Compound & Symmetry & System & Functional & Remark & Volume [Å³/atom] & experiment \\
\hline
Ba$_2$Cu$_3$Ag & Cm, no. 8 & - & PBEsol & - & 25 & - \\
TaNbMoP$_3$ & R3, no. 146 & - & TM & - & 15 & - \\
TiNbRu$_3$Ga & Amm2, no. 38 & -1.5% uniaxial strain along [001] & vdW-DF2 & - & 16 & - \\
TiMo$_4$ & R-3m, no. 166 & - & r2SCAN-L & - & 16 & - \\
pyrite PtN$_2$ & - & -0.75% uniaxial strain along [001] & PBEsol & - & 9 & - \\
Y$_2$NiZn & Fm-3m, no. 225 & - & PET-OMat-S (machine-learned potential) & - & 21 & - \\
NbWV$_2$Ge$_2$ & P4mm, no. 99 & - & optB88-vdW & - & 15 & - \\
CSi$_9$ & I-4, no. 82 & - & PBEsol & - & 18 & - \\
LiH & R3m, no. 160 & -1.5% biaxial strain in the (0001) plane & r2SCAN & - & 8 & unstrained LiH (Fm-3m): volume = 8.16 Å³/atom (diffraction) \\
chalcopyrite CuAlSe$_2$ & - & +2.25% uniaxial strain along [110] & LDA & - & 21 & unstrained CuAlSe2 (I-42d): volume = 21.54 Å³/atom (diffraction) \\
Al$_2$AsSb & C222, no. 21 & - & r2SCAN & - & 26 & - \\
AuKCl2 & #12 & - & PBEsol & - & 38 & - \\
Heusler TiFe2Sn & Fm-3m & - & rSCAN & doubtful: the run may have ended in a false, metastable or unconverged electronic or spin state & 13 & volume = 13.96 Å³/atom (diffraction) \\
Hf$_2$PtH$_2$ & I4/mmm, no. 139 & - & HSE06 & - & 13 & - \\
MgV$_2$S$_4$O$_2$ & Cm, no. 8 & - & LDA & - & 18 & - \\
GeSi$_5$ & P3m1, no. 156 & at 0.5 GPa & Tersoff (force field) & - & 20 & - \\
AgRb2VO4 & I-42m & at 2.5 GPa & PET-MAD-S 1.6+D3(BJ) (machine-learned potential) & - & 18 & - \\
Be$_3$Mg$_3$S$_5$Te & P3m1, no. 156 & - & r2SCAN & - & 20 & - \\
Ta3Ti3Ge2Si & P-62m & - & LDA & - & 15 & - \\
Cd$_3$S$_2$Se & P31m, no. 157 & - & PBEsol & - & 26 & - \\
CuGa$_3$As$_2$Te$_2$ & P-4m2, no. 115 & - & SCAN+rVV10 & - & 25 & - \\
TiSe$_2$ & R3m, no. 160 & - & r2SCAN+D3(BJ) & - & 22 & TiSe2 (P-3m1): volume = 21.60 Å³/atom (diffraction) \\
Pt6Ag2B & Fm-3m & - & PET-MAD-S 1.6 (machine-learned potential) & - & 15 & - \\
Cd$_2$GeSiAs$_4$ & I-4, no. 82 & at 1.5 GPa & PET-OMAD-S (machine-learned potential) & - & 24 & - \\
PtPd$_2$Cu & Cmmm, no. 65 & - & MS2 & - & 14 & - \\
CdZn$_2$S$_3$ & Imm2, no. 44 & - & LDA & - & 20 & - \\
MgCd$_2$O$_3$ & P-3m1, no. 164 & - & PBEsol & - & 12 & - \\
antifluorite Li$_2$Te & - & - & r2SCAN+rVV10 & - & 23 & volume = 22.93 Å³/atom (diffraction) \\
Hf$_3$InN & Pm-3m, no. 221 & - & r2SCAN & - & 18 & - \\
NiCuAg$_3$ & Cm, no. 8 & - & PBEsol & - & 14 & - \\
Ta$_3$Pd & Cmmm, no. 65 & - & PET-OMAD-S (machine-learned potential) & - & 17 & - \\
Mn2As & P4/nmm & +1% uniaxial strain along [100] & r2SCAN & - & 16 & unstrained Mn2As (P4/nmm): volume = 14.86 Å³/atom (diffraction) \\